Compound & Space group & Case & Theory & Result & experiment \\
\hline
Ca2CuO2Cl2 & I4/mmm & +1.2% biaxial strain in the (001) plane & PBEsol & unit-cell edge length a 3.875 Å; c 14.70 Å; calculated density 3.710 g/cm3; mean nearest-neighbour (NN) spacing 2.313 Å; shortest O–neighbor distance in the first coordination shell 1.938 Å; maximum distance from O to its first-shell neighbors 1.938 Å & unstrained Ca2CuO2Cl2 (I4/mmm): a = 3.868, c = 15.032 Å (single crystal, 293 K, single-crystal X-ray diffraction) \\
PtPd$_2$NiSi$_4$ & #6 & - & PBEsol & unit-cell edge length a 5.454 Å; cell parameter along the b axis 3.473 Å; c 5.906 Å; calculated density 8.595 g/cm3; mean nearest-neighbour (NN) spacing 2.374 Å; lattice angle β of the conventional cell 90.25 ° & - \\
GaAl$_4$P$_4$As & #160 & - & r²SCAN & unit-cell edge length a 3.898 Å; c 47.75 Å; calculated density 2.984 g/cm3; mean nearest-neighbour (NN) spacing 2.376 Å; shortest P–neighbor distance in the first coordination shell 2.368 Å; maximum distance from P to its first-shell neighbors 2.382 Å & - \\
TiMoN2 & P-6m2 & -1% biaxial strain in the (0001) plane & PBEsol & unit-cell edge length a 2.811 Å; c 5.547 Å; calculated density 7.515 g/cm3; mean nearest-neighbour (NN) spacing 2.127 Å; shortest Mo–neighbor distance in the first coordination shell 2.119 Å; maximum distance from Mo to its first-shell neighbors 2.119 Å & - \\